In₂S₂Te (Cc, no. 9) / SCAN+rVV10 / atomic volume: 29.9 Å³/atom
La₄Pd₃PtBi₄ (P4̄3m, no. 215) / r²SCAN / longitudinal sound velocity vl (polycrystalline): 3.606 km/s / transverse acoustic velocity vT in polycrystalline form: 1.910 km/s / Debye temperature ΘD from the average sound velocity: 210.1 K
SiGe₃Cl₈ (Pm, no. 6) / evGW@r2SCAN / computed electronic band gap: 4.11 eV
BaZnGa2Al (I-4m2), +2% uniaxial strain along [001] / MS-PBEl / atomic volume: 22.6 Å³/atom
Ga₅PAs₄ (I4̄, no. 82) / DFT-LDA / atomic volume: 21.7 Å³/atom
orthorhombic WSnO₄ / r²SCAN (remark: doubtful: two programs disagree under PBEsol) / computed electronic band gap: 1.54 eV; vs expt.: band gap 1.7 eV (α, approximate)
manganese disulphide (R3̄m, no. 166), +3.6% biaxial strain parallel to (0001), zero out-of-plane strain / N12 (remark: doubtful: the gap is so narrow that the bands may be crossed or inverted) / computed electronic band gap: 0.03 eV; vs expt.: unstrained MnS2 (Pa-3): band gap 2.0 eV (approximate value quoted from Zhou et al.)
orthorhombic tridymite (silicon(IV) oxide) (C222₁, no. 20), +1% equibiaxial strain in (100) / HSE / computed smallest valence-to-conduction band gap at the same k-point: 7.330 eV / energy relative to the unstrained structure: 0.899 meV atom⁻¹ / average in-plane stress (tensile positive): 0.911 GPa; vs expt.: unstrained SiO2 (P42/mnm): optical gap 8.75 eV (single crystal, 290 K, optical absorption threshold)
Sc₂InAlN₄ (P2/m, no. 10) / GGA-PBEsol (remark: doubtful) / harmonic average of the effective mass of holes over crystal directions: 0.465 m₀
Ba₂Ag₂Al (Immm, no. 71), in the unit cell of Sr₂Ag₂Al / r²SCAN / average nearest-neighbor distance: 2.973 Å / average of the 15 shortest interatomic distances from the Ba site: 3.622 Å
plumbous oxide (Imm2, no. 44), +1.6% biaxial strain parallel to (001), zero out-of-plane strain / B1WC / computed smallest valence-to-conduction band gap at the same k-point: 2.516 eV; vs expt.: unstrained PbO (P4/nmm): smallest direct gap 2.84 eV (300 K, optical absorption)
HgCd₃S₂Se₂ (Pmm2, no. 25) / r²SCAN / formation energy: -0.65 eV per atom
Ba2AgAs (R3m) / r²SCAN / atomic volume: 40.0 Å³/atom
Nb3SnS8 (P-3m1) / MACE-MPA-0 (machine-learned potential) (remark: doubtful: it includes the strain energy of another functional's geometry) / formation energy: -0.75 eV per atom
potassium azide (R3̄m, no. 166), +2.25% shear deformation between [11̄00] and [112̄0] / HSE / computed smallest valence-to-conduction band gap at the same k-point: 5.713 eV
Li₃Zn (I4/mmm, no. 139), in the unit cell of Pd₃Zn / r²SCAN / computed electronic band gap: 0.00 eV
TaMnIrAl (F4̄3m, no. 216), -0.75% uniaxial deformation along [111] / r2SCAN50 / computed electronic band gap: 3.46 eV
half-Heusler TaIrGe, -2% equibiaxial strain in (110) / GGA-PBEsol / energy relative to the unstrained structure: 16.45 meV atom⁻¹ / average in-plane stress (tensile positive): -7.730 GPa
TaAg (P4/mmm, no. 123) / r²SCAN / phonon-limited basal-plane resistivity at 300 K: 12.90 μΩ·cm / ρc (phonon-limited, 300 K): 28.06 μΩ·cm / total EPC strength λ: 0.630 / conduction-electron mean free path at 300 K: 4.984 nm
HfAl₅ (Cmmm, no. 65), -1% uniaxial deformation along [001] / vdW-DF-cx / computed electronic band gap: 0.00 eV
Sr₂LaNbO₆ (C2/m, no. 12) / GGA-PBEsol (remark: doubtful) / electron band mass: 0.88 m₀
CaAg₂InS₄ (I4̄2m, no. 121) / HSEsol / density of states within about 0.2 eV of the Fermi energy: 0.143 states/eV per atom
Ti₄Si₃GeSe₄ (I4̄2m, no. 121), in the unit cell of Ti₄Si₃GeTe₄ / GGA-PBEsol (remark: doubtful: differences from other cells or methods may come from unequal k-meshes, smearings or other settings; without LO-TO splitting) / ω_max(Γ): 361 cm^-1
rock-salt stannous selenide, -1.5% uniaxial deformation along [111] / PET-OMat-S (machine-learned potential) / atomic volume: 27.7 Å³/atom; vs expt.: unstrained SnSe (Fm-3m): volume 27.27 Å³/atom (diffraction)
Hf2Ti2CN (Cmmm) / PBEsol+SOC / density of states within about 0.2 eV of the Fermi energy: 0.553 states/eV per atom
Pt₂AgCu₅ (P4/mmm, no. 123) / GGA-PBEsol / elastic constant C33: 214.5 GPa / elastic constant C44: 93.15 GPa / ν_VRH: 0.358 / longitudinal sound velocity vl (polycrystalline): 4.545 km/s / transverse acoustic velocity vT in polycrystalline form: 2.140 km/s / Debye temperature ΘD from the average sound velocity: 305.2 K
MgCd3O4 (P-43m) / HSE12 (remark: without LO-TO splitting) / ω_max(Γ): 511 cm^-1
BaTiO3 (Amm2), +4.5% shear strain between [010] and [001] / LDA+U (remark: doubtful: the cell may not be fully relaxed) / computed electronic band gap: 2.34 eV; vs expt.: unstrained BaTiO3 (tetragonal, P4mm): band gap 3.2 eV (approximate)
VCoGe (P6₃/mmc, no. 194), -2.4% biaxial strain parallel to (0001), zero out-of-plane strain / vdW-DF3-opt1 / energy relative to the unstrained structure: 25.42 meV atom⁻¹ / average in-plane stress (tensile positive): -14.84 GPa
Ga₅P₂As₃ (C2, no. 5) / GGA-PBEsol / electron band mass: 0.06 m₀
CGe₂Si₅ (Pmm2, no. 25) / HSE (remark: without LO-TO splitting) / ω_max(Γ): 599 cm^-1
InGa₄AlNSb₅ (Cm, no. 8) / SCAN+rVV10 (remark: doubtful: it includes the strain energy of another functional's geometry) / formation energy: -0.05 eV per atom